Simulation summary

DFT-HSE06 predicts that the V_Ge⁰ defect (site 4 of 4) in orthorhombic Ba3Ir4Ge16 (space group Fmmm, No. 69) (46-atom supercell) has a DOS near E_F (about ±0.4 eV) of 0.357 states/eV per atom.
DFT-HSE06 gives the Sn_Al defect in tetragonal TaFe2Al (space group P4/mmm, No. 123) (substituted fraction x = 1/8) (remark: doubtful: it includes the strain energy of another functional's geometry) a substitutional energy of 2.58 eV.
DFT-PBEsol predicts that Zn substituting for Al in Hf2PtAl2 (space group P4/mbm) (1 in 16) has a DOS near E_F (about ±0.4 eV) of 0.434 states/eV per atom.
DFT-HSE06 predicts that the (111) surface plane of cubic Ir3Rh (space group Pm-3m, No. 221) (17.6 Å slab) (remark: doubtful) has a DOS near E_F (about ±0.2 eV) of 0.859 states/eV per atom.
SevenNet-0 (machine-learned potential) predicts that tetragonal Ca2RhN2 (space group I4/mmm, No. 139) has a volume per atom of 16.2 Å^3/atom.
PET-OMat-S (machine-learned potential) predicts that a neutral Ca-on-Ba antisite in BaCaCuBiO5 (space group P4mm) (36-atom cell, from the pure elements) has a ΔE_f of 0.12 eV.
DFT-HSE06 predicts that a rubidium dopant on a potassium site (3-fold site) in K₇NbAs₄ (space group Pmn2₁) (1/14 substitution) has a computed largest energy gap near the Fermi level of 1.797 eV and a computed occupied-unoccupied gap of 1.797 eV. In the lab, undoped K7NbAs4 (Pmn21) shows a band gap of 1.8 eV.
DFT-r2SCAN gives substitutional vanadium on the Mn site (site 1 of 2) in monoclinic MgCuMn3O8 (space group C2/m, No. 12) (substituted fraction x = 1/6) (remark: doubtful) a DOS near E_F (about ±0.4 eV) of 0.349 states/eV per atom, a spin polarization near the Fermi level of 38.91 % and a total spin moment m_s of the cell of 16.21 μ_B.
PET-OMat-S+D3(BJ) (machine-learned potential) gives the Sb_Nb defect in orthorhombic ScNbO4 (space group Pnc2, No. 30) (substituted fraction x = 1/8) a substitutional energy of 3.82 eV.
SCAN predicts that the Ta_Bi defect in cubic Bi4Ge3O12 (space group I-43d, No. 220) (substituted fraction x = 1/8) (remark: doubtful: the run may have ended in a false, metastable or unconverged electronic or spin state) has a total spin moment m_s of the cell of 0.000 μ_B and a highest spin moment of any atom of 0.000 μ_B.
r²SCAN+D3(BJ) predicts that a neutral Na vacancy in CsNaC2 (space group Pbcm) (32-atom cell) has a total spin moment m_s of the cell of 1 μ_B and a highest spin moment of any atom of 0.041 μ_B.
DFT-HSE06 predicts that orthorhombic ordered Ga0.2Al0.8N (space group Immm, No. 71) has a volume per atom of 8.4 Å^3/atom.